ordered BeGeP$_{0.5}$As$_{1.5}$ (C2, no. 5) by r²SCAN → a 11.98 Å, lattice parameter b 5.350 Å, cell length c 5.342 Å, lattice parameter β (conventional cell) 116.4 deg
Ta$_5$Ti$_2$C$_7$ (R$\bar{3}$m, no. 166), Sc incorporated on the Ti sublattice (Sc$_\text{Ti}$), x_Sc = 16.7% by r²SCAN → a 3.142 Å, cell length c 53.81 Å, average bond length at the dopant site (6 nearest neighbors) 2.263 Å, change in average atomic volume 0.880 %
Si (Ia-3), Bi substituting for Si, 3.12% Bi by r²SCAN → a 6.698 Å, average bond length at the dopant site (4 nearest neighbors) 2.682 Å, change in average atomic volume 2.223 %
Y5Ir2Pb (Fmmm) by PBEsol → a 10.88 Å, lattice parameter b 10.90 Å, cell length c 13.48 Å
Pt$_2$Sn$_3$ (P6$_3$/mmc, no. 194), Fe incorporated on the Pt sublattice (Fe$_\text{Pt}$), x_Fe = 25% by PBEsol → a 4.287 Å, cell length c 12.96 Å, average bond length at the dopant site (8 nearest neighbors) 2.666 Å, change in average atomic volume -3.440 %
Sr2BN2F (Pnma), In substituting for Sr (9-fold site), 1 in 16 by r²SCAN → a 9.857 Å, lattice parameter b 3.910 Å, cell length c 10.24 Å, average bond length at the dopant site (9 nearest neighbors) 2.761 Å, change in average atomic volume 0.372 %
HgCrF$_6$ (R$\bar{3}$, no. 148) by r²SCAN → a 5.125 Å, cell length c 14.26 Å; vs lab value: a = 5.128, c = 14.265 Å
ordered Ge$_{0.125}$Si$_{0.875}$ (R3m, no. 160), Al incorporated on the Si sublattice (Al$_\text{Si}$) (site 12 of 14), 1-in-42 replacement by r²SCAN → a 3.876 Å, cell length c 75.82 Å, average bond length at the dopant site (4 nearest neighbors) 2.438 Å, change in average atomic volume 0.528 %
ZnMoO4 (P2/c), Ru substituting for Zn, 1 in 4 by r²SCAN → a 4.647 Å, lattice parameter b 5.717 Å, cell length c 4.903 Å, average bond length at the dopant site (6 nearest neighbors) 2.037 Å, change in average atomic volume -0.395 %
MnFeNiGa (F-43m) by r²SCAN → a 5.718 Å; vs lab value: a = 5.799 Å (powder X-ray diffraction)
Mo$_2$AlC (R3m, no. 160) by r²SCAN → a 3.000 Å, cell length c 20.32 Å, calculated density 7.262 g/cm3, average nearest-neighbor distance 2.275 Å, shortest interatomic distance 2.112 Å
Cu$_2$HgSiS$_2$Te$_2$ (C2, no. 5), Zn incorporated on the Cu sublattice (Zn$_\text{Cu}$), 1-in-8 replacement by r²SCAN → a 12.14 Å, lattice parameter b 5.918 Å, cell length c 5.907 Å, average bond length at the dopant site (4 nearest neighbors) 2.518 Å, change in average atomic volume 1.597 %
Ba2SiS4 (P21/m) by r²SCAN → a 6.679 Å, lattice parameter b 6.776 Å, cell length c 8.933 Å
Cr$_{23}$C$_6$ (Fm$\bar{3}$m, no. 225), N incorporated on the C sublattice (N$_\text{C}$), 1-in-6 replacement by r²SCAN → a 10.47 Å, average bond length at the dopant site (8 nearest neighbors) 2.078 Å, change in average atomic volume -0.265 %
NdBi$_2$O$_4$I (P4/mmm, no. 123) by PBEsol → a 3.944 Å, cell length c 9.518 Å; vs lab value: a = 3.96, c = 9.611 Å (diffraction)
ordered Ba$_2$SeI$_{0.5}$Br$_{0.5}$ (P2/m, no. 10), S incorporated on the Se sublattice (S$_\text{Se}$) (site 2 of 2), 1-in-8 replacement by r²SCAN → a 8.141 Å, lattice parameter b 4.708 Å, cell length c 8.323 Å, average bond length at the dopant site (6 nearest neighbors) 3.139 Å, change in average atomic volume -0.707 %
UGa$_3$ (Pm$\bar{3}$m, no. 221) by PBEsol → a 4.198 Å; vs lab value: a = 4.247 Å (Cu3Au type)
β-Cu2V2O7 (C2/c) by r²SCAN (remark: not the ground state) → a 7.729 Å, lattice parameter b 7.947 Å, cell length c 10.11 Å, calculated density 3.876 g/cm3, average nearest-neighbor distance 1.734 Å, lattice parameter β (conventional cell) 109.8 deg; vs lab value: a = 7.682, b = 8.045, c = 10.113 Å (single crystal, synchrotron single-crystal X-ray diffraction, on the paper's own axes), density = 3.86 g/cm³ (β (ziesite), measured specific gravity, synthetic)
Pd$_5$ZnP (P4/mmm, no. 123) by r²SCAN → a 3.890 Å, cell length c 6.809 Å
Ta$_3$In (Pm$\bar{3}$n, no. 223) by r²SCAN → a 5.299 Å
TaNb$_{14}$Sn (P4/mmm, no. 123) by r²SCAN → a 6.630 Å, cell length c 6.645 Å
ordered W$_{0.5}$Mo$_{0.5}$SSe (P$\bar{6}$m2, no. 187) by r2SCAN+rVV10 → a 3.235 Å, cell length c 25.60 Å
IrPt$_2$Al$_4$ (C2/m, no. 12) by r²SCAN → a 7.310 Å, lattice parameter b 4.225 Å, cell length c 7.290 Å, calculated density 10.81 g/cm3, average nearest-neighbor distance 2.534 Å, Ir–neighbour distance averaged over the 14 closest atoms 2.774 Å
Co$_3$Ga$_2$Al$_2$ (R$\bar{3}$m, no. 166) by PBEsol → a 3.993 Å, cell length c 19.20 Å, calculated density 6.955 g/cm3, average nearest-neighbor distance 2.409 Å, shortest interatomic distance 2.394 Å
V$_2$GaC MAX phase by r²SCAN → a 2.919 Å, cell length c 12.77 Å; vs lab value: a = 2.93, c = 12.84 Å (MAX phase)
Mg$_2$BiN (R$\bar{3}$m, no. 166) by r²SCAN → a 3.305 Å, cell length c 22.22 Å
Al$_6$N$_2$P$_3$As (Cm, no. 8), C incorporated on the N sublattice (C$_\text{N}$) (site 1 of 2), 1-in-6 replacement by r²SCAN → a 13.70 Å, lattice parameter b 3.556 Å, cell length c 8.598 Å, average bond length at the dopant site (4 nearest neighbors) 1.979 Å, change in average atomic volume 0.391 %
B20 PtAl (P2$_1$3, no. 198), Pd incorporated on the Al sublattice (Pd$_\text{Al}$), 1-in-16 replacement by r²SCAN → a 4.890 Å, average bond length at the dopant site (7 nearest neighbors) 2.739 Å, change in average atomic volume 0.745 %
CsHgBrI$_2$ (P2$_1$/m, no. 11) by r²SCAN → a 8.302 Å, lattice parameter b 6.922 Å, cell length c 8.551 Å, calculated density 4.708 g/cm3, average nearest-neighbor distance 2.882 Å, lattice parameter β (conventional cell) 106.7 deg
α-PbO (P4/nmm), Cd substituting for Pb, 1 in 16 by r2SCAN+rVV10 → a 3.996 Å, cell length c 4.939 Å, average bond length at the dopant site (4 nearest neighbors) 2.191 Å, change in average atomic volume -0.570 %
W2NCl8 (P-1), C substituting for N, 1 in 4 by r2SCAN+rVV10 → a 6.218 Å, lattice parameter b 6.273 Å, cell length c 7.012 Å, average bond length at the dopant site (2 nearest neighbors) 1.847 Å, change in average atomic volume 0.302 %
TiTaWMo (F-43m), Re substituting for Mo, 1 in 8 by r²SCAN → a 6.380 Å, average bond length at the dopant site (8 nearest neighbors) 2.747 Å, change in average atomic volume -0.304 %